First-principles data

| Crystal | Space group | System | Method | Remark | Result | experimental value |
|---|---|---|---|---|---|---|
| rock-salt neodymium monosulfide | - | +1.2% uniaxial strain parallel to [001] | PBE | - | volume 24 Å³/atom | unstrained NdS (Fm-3m): volume = 23.16 Å³/atom (diffraction) |
| GaSb | F-43m | on the lattice of InSb | PBE | - | shear modulus (Hill average) 19.92 GPa; Young's modulus (Hill average) 40.92 GPa; elastic constant C11 36.84 GPa; elastic constant C12 3.21 GPa; elastic constant C44 22.31 GPa; Poisson's ratio (Hill average) 0.027 | unstrained GaSb (phase not stated): shear modulus = 34.2 GPa (isotropic average); unstrained GaSb (zincblende, F-43m): Young's modulus = 88 GPa (isotropic polycrystal average), Poisson's ratio = 0.31 |
| ordered Si1.5Ge0.5C | Imm2 | - | PBE+D3(BJ) | doubtful: it includes the strain energy of another functional's geometry | formation energy 0.1 eV/atom | - |
| Zr3MoTi4Si8 | Pmm2 | - | MACE-MPA-0 (machine-learned potential) | without LO-TO splitting | highest zone-center phonon frequency 368 cm-1 | - |
| MnZnTe2 | P-4m2 | - | PBEsol | not the ground state | largest spin moment on one atom 4.107 μB; energy relative to the P-3m1 structure -93.11 meV/atom | - |
| molybdic oxide (MoO3) | - | 2D slab, +3% in-plane biaxial strain | LDA | - | electron affinity 6.9 eV | - |
| Si3C | R3m | -1% uniaxial strain parallel to [0001] | Tersoff (force field) | - | energy relative to the unstrained cell 1.084 meV/atom; uniaxial stress, positive in tension -2.391 GPa | - |
| ScGaN2 | P4/mmm | - | PBE | - | lattice constant a 3.120 Å; lattice constant c 4.451 Å; density 5.467 g/cm³; mean distance to the nearest neighbour 2.206 Å | - |
| lanthanum yttrium oxide (LaYO3) | P3m1 | -0.75% uniaxial strain parallel to [0001] | PBEsol | - | lattice constant a 3.786 Å; lattice constant c 5.868 Å; density 6.287 g/cm³; mean distance to the nearest neighbour 2.302 Å; shortest distance from La to its first shell of neighbours 2.327 Å; longest distance from La to its first shell of neighbours 2.579 Å | - |
| RuNiCuAl3 | Cmcm | - | PBEsol | without LO-TO splitting | highest zone-center phonon frequency 405 cm-1 | - |
| AlCoO3 | Pm-3m | - | revPBE | - | net magnetic moment 0.1 μB/atom | - |
| ordered Ge0.3125Si0.6875 | Pm | (001)-plane biaxial strain: -0.5% | Tersoff (force field) | - | volume 21 Å³/atom | - |